Simulation summary

DFT-LDA run on Au5Ag4 in I4/mmm finished: density of states within about 0.4 eV of the Fermi level = 0.283 states/eV per atom
PET-OMAD-S (machine-learned potential) run on TaMo3S7Te in P3m1, neutral tantalum-on-molybdenum antisite defect (TaMo) (site 3 of 3), 36-atom supercell, elemental reference states (remark: doubtful: it includes the strain energy of another functional's geometry) finished: formation energy = -0.86 eV
r2SCAN+rVV10 run on La2Ir2Pt2P3 in I-4m2, neutral Pt vacancy, 36-atom cell finished: density of states within about 0.4 eV of the Fermi level = 0.346 states/eV per atom
rSCAN run on CrSiTe3 in R-3, sheet, 1 layer finished: electron affinity = 4.50 eV
vdW-DF-C09 run on LiFePO4 in Cmcm finished: largest spin moment on one atom = 3.625 μB [measured: LiFePO4 (olivine, orthorhombic, Pnma): ordered moment 4.09 μB (for Fe, quoted from earlier work)]
DFT (PBEsol) run on delafossite CuGaO2 in R-3m, Mo substituting for Cu, 25% Mo (remark: doubtful: the moment doesn't fit the electron count, so bands are partly filled on this k-mesh) finished: net spin moment of the cell = 4.872 μB, largest spin moment on one atom = 2.249 μB
r2SCAN+SOC run on PtAg3 in R-3m, (11-20)-oriented surface, d_slab = 7.0 Å (remark: doubtful) finished: density of states within about 0.2 eV of the Fermi level = 0.452 states/eV per atom
HSEsol run on ScNbO4 (scandium niobate) in C2/c, (110)-oriented surface, d_slab = 9.0 Å finished: calculated band gap = 4.63 eV [measured: bulk ScNbO4 (monoclinic wolframite-type, P2/c): band gap 4.8 eV (powder, UV-vis diffuse reflectance)]
HISS+SOC run on CdTe (cadmium telluride) in Pbca, (010)-oriented surface, d_slab = 9.2 Å (remark: doubtful: it includes the strain energy of another functional's geometry) finished: surface energy = 0.17 J/m2
r2SCAN meta-GGA run on BaPdInGa in R3m, (11-20)-oriented surface, d_slab = 4.5 Å finished: electron affinity = 3.25 eV
r2SCAN meta-GGA run on VPd in Pnma, (110) surface, 5.9 Å film (remark: doubtful: the cells may be in different spin or electronic states, so their differences needn't come from the stated change) finished: surface energy = 1.63 J/m2
r2SCAN+D3(BJ) run on Nb2Mo2S3Se5 in Cm finished: mean spacing of the layers = 6.277 Å
DFT (PBEsol) run on BaMn2Ge2 in I4/mmm, (101)-oriented surface, d_slab = 7.7 Å finished: density of states within about 0.2 eV of the Fermi level = 0.717 states/eV per atom, spin polarisation near the Fermi level = -19.67 %, largest spin moment on one atom = 2.703 μB
r2SCAN+D3(BJ) run on 3R-tungsten diselenide finished: shear modulus (Hill average) = 37.08 GPa, Young's modulus (Hill average) = 90.26 GPa, elastic constant C11 = 203.9 GPa, elastic constant C12 = 43.11 GPa, elastic constant C13 = 13.66 GPa, elastic constant C33 = 48.46 GPa [measured: WSe2 (P63/mmc): Young's modulus 258.6 GPa (monolayer)]
DFT-LDA run on CoNiSi4 in Pmmn, (100)-oriented surface, d_slab = 7.5 Å (remark: doubtful: it includes the strain energy of another functional's geometry) finished: surface energy = 1.93 J/m2
r2SCAN+rVV10 run on VP4 (vanadium tetraphosphide) in C2/c finished: density of states within about 0.2 eV of the Fermi level = 0.453 states/eV per atom